DFT results

| Compound | Symmetry | Case | Theory | Formation energy [eV/atom] | experiment |
|---|---|---|---|---|---|
| Al₂₀LaTi₂ | #227 | - | vdW-DF2 | -0.25 | - |
| rutile F₂Mn | - | - | BLYP | -2.50 | formation enthalpy -190 kcal/mol (298 K) |
| alpha-AgGaO₂ | - | - | r²SCAN | -1.41 | - |
| L21 GaHfNi₂ | - | - | r²SCAN | -0.55 | - |
| C₂Ca | #139 | - | r2SCAN+rVV10 | -0.14 | formation enthalpy -59.8 kJ/mol (C11, 298 K) |
| K2CuGa3Se6 | C2/c | - | GGA-PBEsol | -0.79 | - |
| Ge₃Ti₅ | #193 | - | r²SCAN | -0.75 | formation enthalpy -558.4 kJ/mol, or -0.7234 eV/atom (powder, 298 K, Knudsen effusion mass spectrometry) |
| BNi₂ | #140 | - | rev-vdW-DF2 | -0.28 | formation enthalpy -63.8 kJ/mol (tetragonal, 298 K) |
| Ni2NbSn | Fm-3m | - | r²SCAN | -0.20 | - |
| body-centered orthorhombic BeH₂ | - | - | AM05 | 0.02 | BeH2 (phase not stated): formation enthalpy -4.6 kcal/mol (298.15 K) |
| zinc blende BP | - | - | RPBE | -0.40 | formation enthalpy -29 kcal/mol (cubic, 295 K, from violet phosphorus) |
| 2-MnP₄ | - | - | PBE0 | -0.16 | - |
| Au₃Tm | #59 | - | SCAN | -0.87 | - |
| AsCs₃Nb₂Se₁₁ | #9 | - | revTPSS | -0.82 | - |
| pyrite-type MnTe2 | Pa-3 | - | rVV10 | -0.05 | formation enthalpy -124.7 kJ/mol, or -0.4308 eV/atom (powder, 298 K, EMF with liquid electrolyte) |
| Rh₃Th₇ | #186 | - | HSE | -0.70 | formation enthalpy -757.3 kJ/mol (hexagonal, 298 K) |
| C₂SiTi₃ MAX phase | - | - | revTPSS | -0.96 | - |
| rock salt FNa | #225 | - | BLYP | -2.85 | formation enthalpy -135.95 kcal/mol (291 K) |
| TlBiS2 | R-3m | - | revPBE+D3 | -0.50 | - |
| CdNa₂S₄Sn | #5 | - | revPBE | -0.79 | - |
| Nowotny–Juza CdLiP | - | - | GGA-PBEsol | -0.47 | - |
| In₃La | #221 | - | SCAN | -0.63 | formation enthalpy -209 kJ/mol (AuCu3 type, 298 K, calorimetry) |
| C15 Al₂Y | - | r2SCAN-optimized structure | RPA | -0.60 | formation enthalpy -160.4 kJ/mol, or -0.5542 eV/atom (Calvet calorimetry) |
| AgNbO3 | Pbcm | - | RPBE | -1.71 | - |